CaBiS2Br in C2/m (+3% (010) biaxial strain) was studied in PBEsol, where its volume equals 27.7 Å³ per atom.
TiNbCo2NiAl in C2/m was studied in r2SCAN, where its volume equals 12.9 Å³ per atom.
Within TM, Sr2AgSb in R-3m is found to have a volume of 30.2 Å³ per atom.
SnPb3S3Se in Pmmm was studied in PBEsol, where its volume equals 25.8 Å³ per atom.
Within MACE-MPA-0 (machine-learned potential), In2Ga3AlP2As4 in P1 is found to have a volume of 24.5 Å³ per atom.
Within LDA, TlInSeCl6 in I-4 (-1.6% uniaxial strain along [001]) is found to have a volume of 23.9 Å³ per atom.
Mg2Pd2Al in Immm (under uniaxial strain of +1.5% in the [001] direction) was studied in PET-OMAD-S (machine-learned potential), where its volume equals 17.4 Å³ per atom.
CoPdNi2 in R3m was studied in EAM (force field), where its volume equals 12.2 Å³ per atom.
α-cristobalite GeO2 in P41212 (+2.25% uniaxial strain along [100]) was studied in r2SCAN-L, where its volume equals 14.6 Å³ per atom. In the lab, unstrained GeO2 (P42/mnm) shows a volume of 9.20 Å³/atom (diffraction).
Li2Sr2PSb in P-6m2 was studied in PET-OMat-S (machine-learned potential), where its volume equals 25.3 Å³ per atom.
Within SevenNet-l3i5 (machine-learned potential), BaIrSiO6 in P312 (under uniaxial strain of -1% in the [11-20] direction) is found to have a volume of 14.1 Å³ per atom.
Within r2SCAN, W2AuPd3 in Pmm2 (+2.4% uniaxial strain along [001]) is found to have a volume of 15.4 Å³ per atom.
CsZnInBr2Cl4 in C2 was studied in LDA+U, where its volume equals 30.1 Å³ per atom.
Within MS-PBEl, A15 Nb3Si in Pm-3n is found to have a volume of 16.5 Å³ per atom. Experiment gives Nb3Si (Pm-3m) a volume of 18.79 Å³/atom (diffraction).
Within r2SCAN, In6NP4As in R3 (-1% (0001) biaxial strain) is found to have a volume of 23.7 Å³ per atom.
Within PBEsol, CaLaIrCu in P3m1 is found to have a volume of 23.7 Å³ per atom.
Within AM05, Ti2Mo2C3 in C2/m (+2.25% (001) biaxial strain) is found to have a volume of 11.5 Å³ per atom.
Sn2AsTe in R-3m was studied in optB86b-vdW, where its volume equals 27.6 Å³ per atom.
Within PBEsol, LaPtGe3 in I4mm (under uniaxial strain of +3% in the [001] direction) is found to have a volume of 20.1 Å³ per atom.
Within r2SCAN, BaScLiSSe2 in Cmcm (+2% (100) biaxial strain) is found to have a volume of 24.2 Å³ per atom.
NbAu5 in Cmmm was studied in r2SCAN+D3(BJ), where its volume equals 17.3 Å³ per atom.
CuGa2AsSe2 in I-4m2 was studied in PBEsol, where its volume equals 21.9 Å³ per atom.
Na2Li2Cl3Br in P4/mmm was studied in PBEsol, where its volume equals 20.4 Å³ per atom.
Within r2SCAN, SnGeN2 in P6_3/mmc is found to have a volume of 13.5 Å³ per atom.
NbRhCu4 in F-43m (at a pressure of 9 GPa) was studied in r2SCAN, where its volume equals 12.2 Å³ per atom.
Within LDA, HfSn3S3Se5 in P3m1 (under uniaxial strain of +0.5% in the [11-20] direction) is found to have a volume of 23.4 Å³ per atom.
Ag2AuSF2 in C2/c was studied in PBEsol, where its volume equals 16.4 Å³ per atom.
Within PBEsol, BaMgHfSe4 in P4/nbm is found to have a volume of 30.9 Å³ per atom.
MgCdSn2O6 in Pm was studied in LDA, where its volume equals 13.8 Å³ per atom.
Within r2SCAN, AgCuAl6 in P4/mmm is found to have a volume of 15.6 Å³ per atom.
Within r2SCAN, CsCN in Pmmn is found to have a volume of 31.4 Å³ per atom.
Within PET-MAD-S 1.6 (machine-learned potential), Cs2HgGeCl6 in Fm-3m is found to have a volume of 29.7 Å³ per atom.